First-principles data

At the r2SCAN with its own U and V level, Na$_{3}$MoO$_{4}$Cl (No. 129) (r²SCAN-relaxed geometry) shows a theoretical band gap E$_{g}$ of 5.37 eV.
Experiment gives MnPd (Pm-3m) a volume of 15.63 Å³/atom (diffraction). At the OFR2 level, MnPd (No. 221) shows an average volume per atom of 14.1 Å³ per atom.
Experiment gives Sc2O3 (Ia-3) a shear modulus of 90 GPa (cubic, 293 K), a Young's modulus of 241.24 GPa (ceramic, transparent, low porosity) and a Poisson's ratio of 0.288 (polycrystal, 99.8% dense, ultrasonic pulse-echo). According to r2SCAN+rVV10, cubic scandium oxide has an aggregate shear modulus of 87.1 GPa, an E$_{iso}$ of 226 GPa, an aggregate Poisson's ratio of 0.297, an elastic stiffness coefficient c$_{11}$ of 290 GPa, an elastic stiffness coefficient c$_{12}$ of 133 GPa and an elastic stiffness coefficient c$_{13}$ of 133 GPa.
As measured, LaRhO3 (Pnma) has a volume of 12.43 Å³/atom (294 K, diffraction). At the vdW-DF2 level, perovskite lanthanum rhodate shows an average volume per atom of 13.7 Å³ per atom.
At the DFT (LDA) level, hafnium indium carbide MAX phase (No. 194) shows a formation energy from the elements of -0.79 eV per atom.
In the lab, InI (Cmcm) shows a volume of 37.20 Å³/atom (diffraction). According to BEEF-vdW, indium(I) iodide (InI) (No. 63) has an average volume per atom of 42.3 Å³ per atom.
Experiment gives BaMnF4 (Cmc21) a volume of 16.13 Å³/atom (296 K, diffraction). At the revPBE level, barium manganese fluoride (BaMnF$_{4}$) (No. 36) shows an average volume per atom of 17.4 Å³ per atom.
When Sr(N3)2 (Fddd) is measured, the formation enthalpy is 8.8 kJ/mol (298 K). According to DFT (PBE), strontium azide (Sr(N$_{3}$)$_{2}$) (No. 70) has a formation energy from the elements of -0.16 eV per atom.